{"compound": "ordered In0.5Al0.5P", "space_group": "I-42d, no. 122", "method": "revTPSS", "volume [Å³ per atom]": 22.9}
{"compound": "Ca2CuO3", "space_group": "Immm, no. 71", "experimental value": "volume = 12.56 Å³/atom (diffraction)", "method": "MS2", "volume [Å³ per atom]": 12.4}
{"compound": "CsCuS6", "space_group": "P-1", "experimental value": "volume = 25.24 Å³/atom (diffraction)", "method": "SCAN", "volume [Å³ per atom]": 25.7}
{"compound": "GaSb", "method": "PBE+D3", "volume [Å³ per atom]": 28.8}
{"compound": "orpiment (As2S3)", "space_group": "P2_1/c, no. 14", "experimental value": "volume = 23.38 Å³/atom (diffraction)", "method": "PET-MAD (a learned potential that was trained on r2SCAN), at its own relaxed structure and not DFT's", "volume [Å³ per atom]": 26.1}
{"compound": "SbAs", "space_group": "R3m", "experimental value": "SbAs (R-3m): volume = 25.35 Å³/atom (diffraction)", "method": "DFT-r2SCAN", "volume [Å³ per atom]": 26.7}
{"compound": "Li2SO4·H2O", "space_group": "P21", "experimental value": "volume = 10.33 Å³/atom (diffraction)", "method": "HSEsol", "volume [Å³ per atom]": 10.1}
{"compound": "zircon-type LuVO4", "space_group": "I4_1/amd, no. 141", "experimental value": "volume = 12.80 Å³/atom (298 K, diffraction)", "method": "RPBE", "volume [Å³ per atom]": 13.5}
{"compound": "ThSi2", "space_group": "P6/mmm, no. 191", "experimental value": "volume = 19.35 Å³/atom (diffraction)", "method": "LAK", "volume [Å³ per atom]": 20.7}